compound	symmetry	measured	method	result
tetragonal Nb2ZrB2	P4/mbm	-	DFT (r2SCAN)	formation enthalpy -0.57 eV atom⁻¹
tetragonal InTl2Cs3	I4/mmm	-	DFT-PBE	net spin moment 0.00 μB/atom
hexagonal BiTeF	P6_3mc	-	r²SCAN+rVV10	net spin moment 0.00 μB/atom
orthorhombic MnCuK2F6	Cmmm	-	r²SCAN+U	calculated band gap 0.16 eV
monoclinic InLi4	C2/m	-	DFT (r2SCAN)	formation enthalpy -0.24 eV atom⁻¹
tetragonal PdCoLiF6	P4_2nm	-	DFT (r2SCAN)	net spin moment 0.00 μB/atom
hexagonal Pt2ScSi	P6_3/mmc	-	DFT (r2SCAN)	mass per unit volume 11.75 g cm⁻³; formation energy ΔEcp relative to the most competing phases 59 meV per atom; cohesive energy (E_coh) 6.17 eV atom⁻¹; DOS at EF 0.30 per eV per atom
orthorhombic NaOH·H2O	Pmm2	-	r²SCAN+rVV10	calculated band gap 4.27 eV
monoclinic LuO3H3	Pm	-	r²SCAN+D4	mass per unit volume 5.50 g cm⁻³; formation energy ΔEcp relative to the most competing phases 53 meV per atom
Th2S3-type Ti2O3	-	bulk modulus = 258.3 GPa (powder, synchrotron X-ray diffraction under pressure)	DFT (r2SCAN)	bulk modulus B0 258 GPa
orthorhombic In4Pt2Lu5	Pbam	-	DFT (r2SCAN)	net spin moment 0.00 μB/atom
hexagonal Pb3RhRb	P6_3/mmc	-	r²SCAN+rVV10	net spin moment 0.00 μB/atom
K2PtBi2	Cmcm	-	r²SCAN+rVV10	mean atomic volume 33.1 A^3/atom
orthorhombic ordered PbBr0.5Cl1.5	Pmn2_1	-	r²SCAN+rVV10	formation enthalpy -1.37 eV atom⁻¹
cubic MgTlCl3	Pm-3m	-	hybrid DFT (HSE06)	calculated smallest valence-to-conduction band separation at the same k-point 5.37 eV
cubic YbBa2SbO6	Fm-3m	-	DFT (r2SCAN)	mass per unit volume 7.51 g cm⁻³; formation energy ΔEcp relative to the most competing phases -132 meV per atom; cohesive energy (E_coh) 5.42 eV atom⁻¹
K2NiF4-type Rb2MgF4	I4/mmm	-	r²SCAN+rVV10	mean atomic volume 15.8 A^3/atom
Mn2F5	P21	Mn2F5 (phase not stated): density = 3.93 g/cm³ (powder, X-ray density from the cell, X-ray diffraction)	r²SCAN+U+rVV10	mass per unit volume 3.99 g cm⁻³; formation energy ΔEcp relative to the most competing phases -3 meV per atom
La6Te2SI6	P-31m	-	r²SCAN+rVV10	mean atomic volume 37.3 A^3/atom
hexagonal InMg3	P6_3/mmc	-	DFT (r2SCAN)	mean atomic volume 22.2 A^3/atom
triclinic TiSi2O6	P-1	-	r²SCAN+rVV10	mean atomic volume 12.2 A^3/atom
monoclinic ScNaF4	P2/c	-	DFT (r2SCAN)	net spin moment 0.00 μB/atom
cubic BiLaBa2O6	Fm-3m	BiLaBa2O6 (monoclinic double perovskite, C2/m): optical gap = 1.77 eV (powder, diffuse reflectance)	DD-RSH-CAM with spin-orbit coupling	calculated band gap 5.10 eV
cubic SnFeRu2	Fm-3m	-	r²SCAN+rVV10	mass per unit volume 10.68 g cm⁻³; formation energy ΔEcp relative to the most competing phases -44 meV per atom; cohesive energy (E_coh) 5.57 eV atom⁻¹; DOS at EF 0.46 per eV per atom